compound; symmetry; system; functional; remark; result; measured
Li6AsSb; P-6m2, No. 187; -; RPA@r2SCAN; doubtful: it includes the strain energy of another functional's geometry; ΔEf -0.77 eV atom⁻¹; -
MgPt2Ni; P4/mmm, No. 123; ferromagnetic (001) sheets with alternating magnetization; r2SCAN; doubtful; cell volume per atom 14.1 Å3/atom; -
Zn4Sn3SiAs8; C2; -; HSE06; doubtful: it includes the strain energy of another functional's geometry; ΔEf -0.24 eV atom⁻¹; -
LaLu2TaO7; Cmcm; -; PBEsol; -; cell volume per atom 13.2 Å3/atom; -
H4Hg2P2BrCl; Pmm2; -; r2SCAN+D3(BJ); -; "mass per unit volume 4.805 g/cm³; mean nearest-neighbour distance 1.840 Å; unit-cell parameter a 4.487 Å; unit-cell parameter b 7.515 Å; c-axis length 5.971 Å; average nearest-neighbor distance at the 2-coordinate P site 1.407 Å"; -
Cd5ZnS2Te4; Cm; +3% biaxial strain in the (001) plane; PET-OMat-S (machine-learned potential); -; cell volume per atom 32.7 Å3/atom; -
calcium ferrite-type CaAl2O4; -; (001) plane strained biaxially by -1.5%; HSE06; -; theoretical lowest direct band-gap energy E_dir 6.655 eV; -
Mg3Pb3Se2Te4; P3m1, No. 156; -; LDA; -; me* 0.65 m_e; -
A7 P; R-3m; +0.5% uniaxial strain along [1-100]; r2SCAN+D3(BJ); -; cell volume per atom 15.5 Å3/atom; unstrained P (Cmce): volume 19.03 Å³/atom (293 K, diffraction)
TiV2W; Immm, No. 71; (100) plane strained biaxially by -2%; vdW-DF3-opt2; -; "average DOS within approximately ±0.2 eV of the Fermi level 1.402 states/eV per atom; Fermi-surface average of vF 3.054 10⁵ m/s"; -
Fe3Zn; Fm-3m, No. 225; -; WC; -; net spin moment 1.69 μB/atom; -
Sc2VPO8; I-4m2, No. 119; under 6 GPa; LAK; -; hole effective mass (harmonic mean over directions) 5.003 m_e; -
Pb2ZrO2Se2; I4/mmm, No. 139; uniaxial strain ∥ [110]: +3%, transverse dimensions constant; r2SCAN; -; "hole effective mass (harmonic mean over directions) 0.295 m_e; E_strain 12.52 meV atom⁻¹; uniaxial stress (tension positive) 6.274 GPa"; -
U2Co3Si; P63/mmc, No. 194; -; LDA; -; theoretical bandgap energy 0.00 eV; -
MoAu5; P2/m, No. 10; (001) plane strained biaxially by +0.8%; EAM (force field); -; cell volume per atom 17.2 Å3/atom; -
AgInSnTe4; I-4, No. 82; -; MACE-MPA-0 (machine-learned potential); without LO-TO splitting; top zone-centre optical mode 172 1/cm; -